First-principles data

With r²SCAN, we obtain for BaTi2HfO6 (P4/mmm) a density of 7.113 g/cm³, a mean distance to the nearest neighbour of 2.073 Å, a lattice constant a of 3.927 Å, a lattice constant c of 7.684 Å and a mean distance from the Hf site to its 12 nearest neighbours of 2.620 Å.

Calculations on Ge8Bi2AsP3 (Pm) with MACE-MPA-0 (machine-learned potential) yield a bulk modulus of 57 GPa.

Calculations on zinc blende ZnSe (F-43m) with HSEsol yield a calculated band gap of 2.4 eV. In experiments on it, the band gap is 2.7 eV (p-type).

Calculations on GdNi5 (P6/mmm) with PBEsol yield a density of states within about 0.2 eV of the Fermi level of 1.114 states/eV per atom, a spin polarisation near the Fermi level of -13.29 % and a largest spin moment on one atom of 6.755 μB.

Calculations on Cd2BiSbO6 (R-3) with PBEsol+D3 yield a calculated smallest direct gap of 2.369 eV.

With HSE12, we obtain for CaCd2S3 (C2/m) (remark: without LO-TO splitting) a highest zone-center phonon of 284 cm-1.

Calculations on VMoCl6 (R-3) with PBEsol yield a volume of 21 Å³/atom.

Calculations on C7H10NO5P (P-1) with PET-OMAD-S+D3(BJ) (machine-learned potential) yield a volume of 9 Å³/atom. When C7H10NO5P (P-1) is measured, the volume is 9.23 Å³/atom (100 K, diffraction).

Calculations on HfTiV2N4 (Pmm2) (ε_[001] = +1.6%, uniaxial) with PET-OMat-S (machine-learned potential) yield an energy relative to the unstrained cell of 2.829 meV/atom and a uniaxial stress, positive in tension of 5.309 GPa.

Calculations on VNiPd (Pmmn) with PBEsol yield a density of states within about 0.4 eV of the Fermi level of 0.872 states/eV per atom.

With SCAN, we obtain for TaPt2Ni (I-4m2) (remark: doubtful: it includes the strain energy of another functional's geometry) a formation energy of -0.7 eV/atom.

Calculations on WTe3 (Cmcm) with LDA yield a volume of 24 Å³/atom.

Calculations on HfWO4 (P4/nmm) (+2% biaxial (001) strain at constant perpendicular cell length) with LDA yield a density of states within about 0.4 eV of the Fermi level of 0.681 states/eV per atom.

Calculations on Ga4NP2As (Cm) with r²SCAN yield a formation energy of -0.4 eV/atom.

With MACE-MPA-0+D3(BJ) (machine-learned potential), we obtain for SrRuTeO6 (P312) (-2.25% biaxial strain parallel to (0001)) a volume of 14 Å³/atom.

With r²SCAN, we obtain for Ba2GaNbO6 (P4/mmm) (-0.8% uniaxial strain along [100]) a lowest optical phonon at the zone centre (negative if imaginary) of -114.9 cm⁻¹.

With PBEsol, we obtain for wurtzite ZnTe (P63mc) (-0.8% biaxial strain in the (10-10) plane) a hole mass (harmonic mean over directions) of 0.238 m_e, an energy relative to the unstrained cell of 1.177 meV/atom and a mean in-plane stress, positive in tension of -0.779 GPa. Measurements on unstrained ZnTe (phase not stated) find a hole mass of 0.6 m_e (directional geometric average mass).

Calculations on MoAg7 (I4/mmm) with MACE-MPA-0 (machine-learned potential) (remark: not the ground state) yield a volume of 18 Å³/atom.

With SevenNet-0 (machine-learned potential), we obtain for AgAu3O4 (P-1) (P-1 site ordering, fraction of unlike pairs = 46%) a volume of 17 Å³/atom.

With LDA, we obtain for Sc2AuGa3 (P3m1) (remark: doubtful: it includes the strain energy of another functional's geometry) a formation energy of -0.7 eV/atom.

With r2SCAN+rVV10, we obtain for orthorhombic cesium lead bromide (-1% biaxial strain parallel to (010)) a hole mass (harmonic mean over directions) of 1.488 m_e. In experiments on unstrained CsPbBr3 (Pnma), the hole mass is 0.24 m_e (single crystal, angle-resolved photoelectron spectroscopy).

With r²SCAN, we obtain for YLuNi2In4 (Amm2) a lattice constant a of 7.312 Å, a lattice constant b of 4.275 Å, a lattice constant c of 10.35 Å, a density of 8.630 g/cm³ and a mean distance to the nearest neighbour of 2.708 Å.

Calculations on MnAg4Sn (R3m) with BEEF-vdW yield a magnetic moment of 0.0 μB/atom.

Calculations on La4Y3AlO12 (P-1) (+1.2% biaxial strain in the (100) plane) with r²SCAN yield a calculated smallest direct gap of 4.791 eV.